Calculated properties

Al1 Ga1 N2 in R3̄m
functional: PET-OMAD-S (machine-learned potential)
lowest zone-center optical phonon frequency (negative if imaginary): 136.9 cm^-1
direction-averaged lattice contribution to the thermal conductivity at 300 K: 11.85 W/mK
κ_L perpendicular to c at 300 K: 13.44 W/mK
phonon thermal conductivity along the c-axis at 300 K: 8.668 W/mK
average lattice thermal conductivity of the isotopically pure crystal at 300 K: 11.90 W/mK

A-La₂O₃
functional: PBEsol
static relative permittivity: 26.6
observed: static permittivity = 30 (approximate value)

Ga1 Sc3 Zn2 in P3̄m1, -1.6% (0001) biaxial strain
functional: PET-OMat-S (machine-learned potential)
average volume per atom: 18.4 Å³ per atom

Ba2SrAl2O6 in C2/m
functional: PBEsol
average volume per atom: 16.6 Å³ per atom

Ga3AlP2Sb2 in Cmm2
functional: LDA
remark: doubtful
conduction-band effective mass: 0.15 m_e

Mo1 Te6 V2 in C2/m
functional: rVV10
lowest zone-center optical phonon frequency (negative if imaginary): 56.59 cm^-1

Au1 Zn2 Zr3 in P4/mmm
functional: LDA
calculated bandgap: 0.00 eV

Br6 Mg1 Na2 Sn1 in R3
functional: MACE-MPA-0 (machine-learned potential)
remark: without LO-TO splitting
maximum zone-center phonon frequency (no LO-TO splitting): 186 cm^-1

O7 P2 Sr2 in C2/m
functional: PBEsol
conduction-band effective mass: 0.49 m_e

Li1 Sb1 Sr1 in P6̄m2
functional: optB88-vdW
lowest zone-center optical phonon frequency (negative if imaginary): 86.44 cm^-1

Ge2 Ti3 Zr1 in I4mm
functional: LDA
heat of formation: -0.73 eV/atom

B2 Fe1 Ru1 Sr1 in I4̄m2
functional: PBEsol
net magnetization: 0.25 μB/atom

cinnabar (HgS), +1.6% (112̄0) biaxial strain
functional: r²SCAN+D3(BJ)
lattice strain perpendicular to the (112̄0) planes: -1.000 %

Au2 Cs2 K1 P2 Rb1 in Pm
functional: AM05
calculated bandgap: 0.82 eV

Ge1 S2 Sc4 Si1 in I4̄m2
functional: PBEsol
heat of formation: -1.41 eV/atom

AgPd in P4/nmm, 2 + 2 superlattice
functional: HSE06
calculated bandgap: 0.00 eV

Al4 N1 P3 in Amm2
functional: PBEsol
average volume per atom: 17.5 Å³ per atom

Lu2InBiO6 in R3
functional: r2SCAN
lowest zone-center optical phonon frequency (negative if imaginary): 97.24 cm^-1
ε_∞ (isotropic average): 4.796
directionally averaged long-wavelength refractive index: 2.190
n_e − n_o: -0.046

La2 P2 Pd1 Pt1 in P6̄m2
functional: HSE12s
calculated bandgap: 0.00 eV

Ca2 Se1 Te3 Zn2 in Cm
functional: r2SCAN
lowest zone-center optical phonon frequency (negative if imaginary): 28.95 cm^-1
ε_∞ (isotropic average): 6.633
directionally averaged long-wavelength refractive index: 2.576

hexagonal LiO in P6₃/mmc, [0001]–[112̄0] shear strain: +3%
functional: HSE06
calculated bandgap: 4.33 eV
observed: unstrained LiO (P63/mmc): optical gap = 3.0 eV (powder, 295 K, UV/Vis diffuse reflectance)

Al1 As1 Ga3 P3 in Cm
functional: HSE12
calculated bandgap: 2.34 eV

Al1 C1 Hf1 Sc2 in P4/mmm
functional: LDA
D(E) averaged from about 0.2 eV below to about 0.2 eV above E_F: 0.376 states/eV per atom

HgMg3STe3 in Amm2
functional: PBEsol
average volume per atom: 30.8 Å³ per atom

Al1 Cu2 Ti1 in P4mm
functional: HSE06
D(E) averaged from about 0.2 eV below to about 0.2 eV above E_F: 0.469 states/eV per atom
⟨v_F⟩: 4.470 10⁵ m/s

Al2 As1 Cu1 Se2 in I4̄m2
functional: LDA+U
Debye temperature derived from elastic moduli: 324.1 K

Cd5 S4 Se1 in Imm2
functional: Stillinger-Weber (force field)
average volume per atom: 25.4 Å³ per atom

Al1 As3 N1 Sb3 in Cm
functional: r2SCAN
remark: doubtful: it relaxed to a cell whose proportions differ from the given one's by over 8%; without LO-TO splitting
maximum zone-center phonon frequency (no LO-TO splitting): 687 cm^-1

Co2 Fe1 Hf3 Pt6 in C2/m
functional: HSE06
calculated bandgap: 0.00 eV

Nb1 O4 Rb3 in I4/mmm
functional: PBEsol
average volume per atom: 17.9 Å³ per atom

wurtzite SiC, +2.4% uniaxial strain parallel to [11̄00]
functional: GW (G0W0 from HSE06)
calculated lowest direct bandgap: 5.253 eV
observed: unstrained SiC (3C, F-43m): smallest direct gap = 6.0 eV (298 K)

thortveitite-type Sc₂Ge₂O₇ in C2/m
functional: HSE06
calculated bandgap: 6.38 eV